1. 2H-SiC: r²SCAN calculated band gap Eg 2.66 eV [measured: band gap 3.3 eV (2H)]
2. zinc blende BP, +2.25% shear strain between [110] and [001]: GW (G₀W₀@PBE) calculated band gap Eg 1.79 eV [measured: unstrained BP (zinc blende, F-43m): band gap 1.97 eV (single crystal, 298 K, indirect, electroluminescence)]
3. ordered YAs0.5P0.5 (P4/mmm, tetragonal): HSE06 calculated band gap Eg 0.00 eV
4. AlRu2W (Fm-3m, cubic): AM05 calculated band gap Eg 0.00 eV
5. A15 CoV3, on the lattice of V3Ir: revPBE calculated band gap Eg 0.00 eV
6. cuprite (Cu2O): PBEsol calculated band gap Eg 0.55 eV [measured: band gap 2.12 eV (cuprite, simple cubic, 300 K, time-resolved two-photon photoemission)]
7. LaSCl (P4/nmm, tetragonal): LDA calculated band gap Eg 0.86 eV
8. vacancy-ordered double perovskite Rb2ZrCl6 (Fm-3m): WC calculated band gap Eg 3.42 eV
9. AlInPAs (Pmm2, orthorhombic): GW (G₀W₀@PBEsol) calculated band gap Eg 1.58 eV
10. stishovite (SiO2) (P42/mnm, tetragonal): LDA (VWN) calculated band gap Eg 5.48 eV [measured: optical gap 8.75 eV (single crystal, 290 K, optical absorption threshold)]
11. Mg2ZnO3 (P-3m1): PBE calculated band gap Eg 3.08 eV
12. CdTl2Cl4 (I4/mmm, tetragonal): HSE06@PBE calculated band gap Eg 3.90 eV
13. B1 BaO: HSE06@PBE calculated band gap Eg 3.33 eV [measured: band gap 3.95 eV]
14. wurtzite CdTe (P63mc): PW91 calculated band gap Eg 0.75 eV [measured: CdTe (P63mc): band gap 1.47 eV (film, UV-Vis absorption)]
15. CuScS2 (P3m1, trigonal): GW (G₀W₀@PBEsol) calculated band gap Eg 1.75 eV [measured: band gap 1.8 eV (optical absorption)]
16. BiPdMg (F-43m, cubic), on the lattice of MgNiBi: PBEsol calculated band gap Eg 0.00 eV
17. zinc-blende AlP (F-43m): PBE calculated band gap Eg 1.59 eV [measured: band gap 2.45 eV (300 K, indirect absorption edge)]
18. TaO (Pm-3m, cubic): PBEsol calculated band gap Eg 0.00 eV
19. Sn2Ge (Fm-3m, cubic): PBE calculated band gap Eg 0.00 eV
20. rhombohedral YOF: HSE06@PBE calculated band gap Eg 6.84 eV [measured: band gap 7.2 eV (powder)]
21. PtK2 (Fm-3m, cubic): PW91 calculated band gap Eg 1.41 eV
22. PbTe (Fm-3m, cubic), on the lattice of CaTe: PBEsol calculated band gap Eg 0.44 eV [measured: unstrained PbTe (Fm-3m): band gap 0.32 eV (298 K)]
23. ZrPtSi (Pnma): HSE03 calculated band gap Eg 0.00 eV
24. Li2RhIn (F-43m): revTPSS calculated band gap Eg 0.00 eV
25. AlB2P2As (I-4m2), +1% uniaxial strain along [001]: HSE06@PBE calculated band gap Eg 1.20 eV
26. ZrGeC2 (P3m1, trigonal), on the lattice of ZrSiC2: HSE06 calculated band gap Eg 1.89 eV
27. rock-salt KBr (Fm-3m), at 6 GPa: GW (G₀W₀@LDA) calculated band gap Eg 7.58 eV [measured: KBr (Fm-3m) at ambient pressure: band gap 7.5 eV]
28. Mg2Si (Fm-3m), -0.5% biaxial strain in the (110) plane: HSE06 calculated band gap Eg 0.55 eV [measured: unstrained Mg2Si (antifluorite, Fm-3m): band gap 0.77 eV (0 K, indirect)]
29. cristobalite-type BAsO4 (I-4, tetragonal), +0.5% biaxial strain in the (001) plane: GW (G₀W₀@PBEsol) calculated band gap Eg 7.68 eV
30. hcp Y, +1% biaxial strain in the (0001) plane: r²SCAN calculated band gap Eg 0.00 eV [measured: unstrained Y (α, P63/mmc): band gap 0 eV (a metal, no gap)]
31. Al3P2N (Imm2, orthorhombic): LDA calculated band gap Eg 0.26 eV
32. BeMoO4 (F-43m): HSE06@PBE calculated band gap Eg 5.79 eV